At the GGA-PBEsol level, PuAl3 (Pm-3m) (+4.5% biaxial strain in the (001) plane) shows an atomic volume of 19.7 Å³/atom. At the MACE-MPA-0 (machine-learned potential) level, AgCSe3 (#167) (remark: doubtful: it relaxed to a cell whose proportions differ from the given one's by over 8%) shows an atomic volume of 23.3 Å³/atom. In experiments on SnSb (Fm-3m), the volume is 28.79 Å³/atom (diffraction). At the r²SCAN level, SnSb (Pmna) shows an atomic volume of 28.4 Å³/atom. Measurements on CaCN2 (R-3m) find a volume of 14.54 Å³/atom (diffraction). According to PET-OMAD-S (machine-learned potential), CaCN2 (I-42d) has an atomic volume of 18.9 Å³/atom.